First-principles data

1. CSi<sub>3</sub> (space group R3m): MS2 density of states within about 0.2 eV of the Fermi energy 0.200 states/eV per atom, mean magnitude of the group velocity on the Fermi surface 7.902 10⁵ m/s
2. TiGeSi (space group Fdd2), (100)-oriented surface, 4.9 Å slab: PBEsol density of states within about 0.2 eV of the Fermi energy 0.501 states/eV per atom
3. VNi<sub>2</sub>, (001)-cut slab, approximately 8 Å thick, with Ag on the outermost Ni sites: LDA density of states within about 0.2 eV of the Fermi energy 0.864 states/eV per atom
4. CuClBr (space group Cm), sheet, 1 layer: LDA density of states within about 0.2 eV of the Fermi energy 0.952 states/eV per atom
5. TaAl3, (100) film, about 8 Å thick, with Ni for the outermost Al: PBE density of states within about 0.2 eV of the Fermi energy 0.924 states/eV per atom
6. L12 Ni3Fe (space group Pm-3m), (111) surface, 8.2 Å film: BLYP density of states within about 0.2 eV of the Fermi energy 0.833 states/eV per atom, electron spin polarization in an energy window around E<sub>F</sub> -69.32 %, largest atomic spin magnetic moment 2.908 Bohr magnetons
7. YbTe (ytterbium(II) telluride), (001)-cut slab, approximately 12 Å thick, with Pb on the outermost Yb sites: PBEsol (remark: 4f levels left out) density of states within about 0.2 eV of the Fermi energy 2.159 states/eV per atom
8. RuWN<sub>2</sub> (space group P3m1), (11-20)-oriented surface, 8.5 Å slab: LDA density of states within about 0.2 eV of the Fermi energy 0.528 states/eV per atom
9. FeAl, (110) film, about 8 Å thick: RPBE density of states within about 0.2 eV of the Fermi energy 0.879 states/eV per atom, electron spin polarization in an energy window around E<sub>F</sub> -56.20 %, largest atomic spin magnetic moment 2.073 Bohr magnetons
10. CrB-type vanadium monoboride (space group Cmcm), (001)-oriented surface, 4.5 Å slab: PBE (remark: doubtful) density of states within about 0.2 eV of the Fermi energy 0.442 states/eV per atom
11. MnFeNi2 (space group I-4m2): PBEsol (remark: not the ground state; doubtful) density of states within about 0.2 eV of the Fermi energy 0.796 states/eV per atom, mean magnitude of the group velocity on the Fermi surface 2.816 10⁵ m/s
12. SrCaPBr, (110)-cut slab, about 9 Å thick, orientation given in the ordered crystal's axes, with cadmium in place of the outermost calcium: revPBE density of states within about 0.2 eV of the Fermi energy 0.320 states/eV per atom
13. NaCl-type yttrium monobismuthide, (001)-oriented surface, 18.7 Å slab: PBE density of states within about 0.2 eV of the Fermi energy 0.130 states/eV per atom
14. ZrTiC (space group R3m), (11-20) surface, 4.8 Å film: PW91 density of states within about 0.2 eV of the Fermi energy 1.039 states/eV per atom
15. ThCr2Si2-type BaRh<sub>2</sub>As<sub>2</sub>, (101)-oriented surface, 7.7 Å slab: PBEsol density of states within about 0.2 eV of the Fermi energy 0.285 states/eV per atom
16. Hf<sub>3</sub>S<sub>2</sub>Se<sub>2</sub>Te<sub>2</sub> (space group C2/m), isolated sheet, layer number N = 1: PBE+D3(BJ) (remark: doubtful) density of states within about 0.2 eV of the Fermi energy 0.146 states/eV per atom
17. CaCd<sub>3</sub> (space group Pm-3m), (111)-oriented surface, 13.2 Å slab: PBEsol (remark: doubtful) density of states within about 0.2 eV of the Fermi energy 0.519 states/eV per atom
18. Ta<sub>2</sub>W<sub>2</sub>Mo (space group Fmm2), (010)-oriented surface, 4.6 Å slab: PBEsol (remark: doubtful) density of states within about 0.2 eV of the Fermi energy 1.250 states/eV per atom
19. full-Heusler MnCo<sub>2</sub>Ge: PBEsol density of states within about 0.2 eV of the Fermi energy 0.313 states/eV per atom, mean magnitude of the group velocity on the Fermi surface 5.140 10⁵ m/s, electron spin polarization in an energy window around E<sub>F</sub> 96.85 %, largest atomic spin magnetic moment 2.993 Bohr magnetons; vs observed: ordered moment = 3.25 μB (for Mn, XMCD)
20. RhGe (rhodium monogermanide) (space group Pnma): LDA density of states within about 0.2 eV of the Fermi energy 0.486 states/eV per atom
21. TiPtSe<sub>3</sub>Te (space group Cm), isolated sheet, 4-layer: r²SCAN density of states within about 0.2 eV of the Fermi energy 0.204 states/eV per atom
22. InGaNSb (space group P3m1): vdW-DF-C09 density of states within about 0.2 eV of the Fermi energy 0.207 states/eV per atom
23. In (space group Im-3m), (001) surface, 9.3 Å film: r²SCAN+D4 (remark: doubtful: the k-mesh, or the interpolation on it, may be too coarse) density of states within about 0.2 eV of the Fermi energy 0.406 states/eV per atom
24. MnFeGe4 (space group I422), (100) surface, 8.8 Å film: PBEsol density of states within about 0.2 eV of the Fermi energy 0.714 states/eV per atom, electron spin polarization in an energy window around E<sub>F</sub> -23.30 %, largest atomic spin magnetic moment 2.471 Bohr magnetons